tetragonal SnZrSe4 (space group I-4, no. 82)
functional: r2SCAN meta-GGA
calculated E_g (direct): 1.423 eV

monoclinic Cd3Zn3S2Te4 (space group Cm, no. 8), (001) plane strained biaxially by +1.5%
functional: mTASK
calculated E_g (direct): 1.551 eV

rhombohedral Sr2ScNbO6 (space group R-3, no. 148), lattice parameters set to Sr2ScBiO6 values
functional: LC-ωPBE
calculated E_g (direct): 10.05 eV

MgSn2S2Se (space group Immm)
functional: HSE06 hybrid DFT
calculated E_g (direct): 1.173 eV

InGaZnO4 (space group R3m), -0.75% uniaxial strain along [1-100]
functional: DFT (PBEsol)
calculated E_g (direct): 1.158 eV
observed: unstrained InGaZnO4 (R-3m): band gap = 3.5 eV (single crystal)

wurtzite magnesium telluride
functional: DD-PBE0
calculated E_g (direct): 3.682 eV
observed: band gap = 3.49 eV (β, wurtzite, direct)

monoclinic Cd3ZnS3Te (space group Pm, no. 6), (010) plane strained biaxially by -1%
functional: DD-r2SCANH
calculated E_g (direct): 2.306 eV

tetragonal cesium tellurate (Cs2TeO4) (space group I-42m, no. 121), lattice parameters set to Rb2TeO4 values
functional: HSE06 hybrid DFT
calculated E_g (direct): 4.995 eV

rhombohedral Sr2HgO3 (space group R-3m, no. 166), lattice parameters set to Ba2HgO3 values
functional: HSE06 hybrid DFT
calculated E_g (direct): 3.363 eV

cubic BaIn2O4 (space group Fd-3m, no. 227), external pressure of 4.5 GPa
functional: HSE06 hybrid DFT
calculated E_g (direct): 3.438 eV
observed: BaIn2O4 (monoclinic, P21/c) at ambient pressure: band gap = 2.8 eV (powder, diffuse reflectance)

BAl2N3 (space group Cc), +2% biaxial strain in the (100) plane
functional: HSE06 hybrid DFT
calculated E_g (direct): 4.512 eV

tetragonal AlBN2 (space group P-4m2, no. 115), external pressure of 7.5 GPa
functional: B3PW91
calculated E_g (direct): 4.901 eV

weberite-type La3TaO7, +1% uniaxial deformation along [100], cell otherwise fixed
functional: GW (G₀W₀@r2SCAN)
calculated E_g (direct): 5.425 eV
observed: unstrained La3TaO7 (orthorhombic weberite, Cmcm): band gap = 4.6 eV

wurtzite ZnO (space group P63mc), +2.25% shear strain between [0001] and [1-100]
functional: DFT (PBEsol)
calculated E_g (direct): 0.714 eV
observed: unstrained ZnO (P63mc): band gap = 3.2 eV (bulk)

cubic tungsten dinitride (WN2) (space group Fd-3m, no. 227)
functional: sX-LDA
calculated E_g (direct): 0.978 eV

rhombohedral magnesium thioaluminate (MgAl2S4) (space group R-3m, no. 166)
functional: HSE06+D3(BJ)
calculated E_g (direct): 3.141 eV
observed: MgAl2S4 (Pnma): band gap = 4.33 eV (single crystal, 13 K, optical absorption)